Formula, Space group, System, Theory, Remark, Result, measured
YScAl4, F-43m, -, PET-OMat-S (machine-learned potential), -, average volume per atom 19 Å3/atom, -
Ga2CrN3, C2/m, -, HSE06 hybrid DFT, -, magnetic moment 0.0 μB per atom, -
ScGaCO, R-3m, -, PBEsol on HSE06 bands+SOC, doubtful, "μ_h (∥ c, 300 K) 4.775 cm²/(V s)", -
CN, Pnnm, -, RS-DDH, -, theoretical E_g^dir 6.397 eV, -
beryllium telluride, P4/nmm, -, r2SCAN+D3(BJ), -, average volume per atom 24 Å3/atom, -
InNbS4, P2/c, -, MACE-MPA-0+D3(BJ) (machine-learned potential), -, arithmetic mean of the Voigt and Reuss shear moduli 28.26 GPa; modulus of elasticity (Hill average) 75.17 GPa; largest normal-mode wavenumber at the simulation cell's Brillouin-zone center 359.1 1/cm; Poisson's ratio (Hill) 0.330; longitudinal wave velocity of the polycrystalline aggregate 4.973 km/s; transverse sound velocity v_t of the polycrystalline aggregate 2.504 km/s, -
Li2BaO2, P-3m1, -, DFT (PBEsol), doubtful: two programs disagree under PBEsol, Poisson's ratio (Hill) 0.344; transverse sound velocity v_t of the polycrystalline aggregate 2.326 km/s; elastic Debye temperature θ_D 325.6 K, -
FeAuF6, R-3, -, r2SCANh, -, theoretical E_gap 2.4 eV, -
β-dicobalt diphosphate, -, -, HSE06 hybrid DFT, -, average volume per atom 11 Å3/atom, "volume 11.36 Å³/atom (298 K, diffraction)"
CdI2-type zirconium(IV) telluride, -, "+3% uniaxial strain along [11-20], other dimensions held", r2SCAN+D3(BJ), -, DOS within ~0.2 eV of E_F 0.180 states/eV per atom; average Fermi velocity 3.464 10⁵ m/s; elastic strain energy 6.285 meV atom⁻¹; stress along the uniaxial loading direction (positive for tension) 2.146 GPa, -
K2MnCl4Br2, I4/mmm, +2.4% biaxial strain in the (001) plane, EV93, -, highest spin magnetic moment among all atomic sites 3.024 Bohr magnetons, -
V2IrC, R3m, -, r2SCAN meta-GGA, -, unit-cell parameter a 2.835 Å; c 19.62 Å; density ρ 11.16 g/cc; nearest-neighbor distance averaged over all atoms 2.160 Å, -
Y3PdAg2, P4/mmm, -, MACE-MPA-0 (machine-learned potential), -, average volume per atom 24 Å3/atom, -
Ca6Pb2NF, Fm-3m, -, mBEEF, -, directionally averaged hole effective mass (harmonic mean) 0.086 m₀, -
Ta4WRu3, P4/mmm, -, DFT-LDA, -, theoretical E_gap 0.0 eV, -
WGe5C6, C222, -, GFN1-xTB (tight binding), -, bulk modulus B_0 154 GPa, -
InBiSb2Se2Te4, Pm, -, MACE-MPA-0 (machine-learned potential), doubtful: it includes the strain energy of another functional's geometry, heat of formation -0.3 eV/atom, -
8H-ZnS, P63mc, -0.8% biaxial strain in the (11-20) plane, r2SCAN meta-GGA, -, total (electronic + ionic) dielectric constant 8, unstrained ZnS (phase not stated): static permittivity 8.3 (300 K)
Zn3Ga2Se6, R3, +1% uniaxial strain along [0001], PET-OMAD-S (machine-learned potential), -, average volume per atom 24 Å3/atom, -
SnPb3SSe3, R3m, -, PET-OMat-S (machine-learned potential), -, heat of formation -0.5 eV/atom, -
Ge2PtSe5S, Cm, -, r2SCAN-L, -, electron effective mass 0.41 m₀, -
LiVF6, C2/m, +2.4% uniaxial strain along [001], r2SCAN meta-GGA, -, density ρ 2.760 g/cc; nearest-neighbor distance averaged over all atoms 1.807 Å; shortest bond length from V to its first coordination sphere 1.779 Å; longest center-to-vertex distance in the V coordination polyhedron 1.780 Å, -
gamma′-tetranickel nitride, -, -1.2% biaxial strain in the (001) plane, r2SCAN meta-GGA, -, density ρ 8.344 g/cc; nearest-neighbor distance averaged over all atoms 1.982 Å; shortest bond length from Ni to its first coordination sphere 1.823 Å; longest center-to-vertex distance in the Ni coordination polyhedron 2.606 Å; relative change in the (001) interplanar spacing 0.868 %, -
ThCr2Si2-type BaRu2As2, I4/mmm, -, DFT (PBEsol), -, DOS within ~0.2 eV of E_F 0.345 states/eV per atom; arithmetic mean of the Voigt and Reuss shear moduli 45.35 GPa; modulus of elasticity (Hill average) 115.8 GPa; c11 180.6 GPa; c12 76.71 GPa; c13 58.86 GPa, -
Mg4BiAsN6, Cm, -, DFT (PBEsol), doubtful, directionally averaged hole effective mass (harmonic mean) 1.425 m₀, -
Nb2CuCS2, P3m1, "-1.5% biaxial strain in the (11-20) plane, other dimensions held", r2SCAN meta-GGA, -, nearest-neighbor distance averaged over all atoms 2.197 Å; shortest bond length from Cu to its first coordination sphere 2.144 Å; longest center-to-vertex distance in the Cu coordination polyhedron 2.269 Å, -
GaBiO4, Cmmm, +4.5% shear strain between [100] and [001], r2SCAN meta-GGA, -, nearest-neighbor distance averaged over all atoms 1.986 Å; shortest bond length from Ga to its first coordination sphere 1.969 Å; longest center-to-vertex distance in the Ga coordination polyhedron 2.057 Å, -
delafossite YCuO2, R-3m, +1% uniaxial strain along [11-20], PET-MAD-S 1.6+D3(BJ) (machine-learned potential), -, elastic strain energy 0.713 meV atom⁻¹; stress along the uniaxial loading direction (positive for tension) 1.516 GPa, -
Fe2Pt3Co, C2/m, -, PET-OMat-S (machine-learned potential), -, bulk modulus B_0 200 GPa, -
HfSnSSe3, Cm, -, PET-OMat-S+D3(BJ) (machine-learned potential), -, bulk modulus B_0 33 GPa, -
Si2Se3, R-3m, -, rVV10, -, heat of formation -0.1 eV/atom, -
ZrTiPt2Cu2In2, P-4m2, -, MACE-MPA-0 (machine-learned potential), -, lowest zone-center optical phonon frequency (negative if imaginary) -38.73 1/cm, -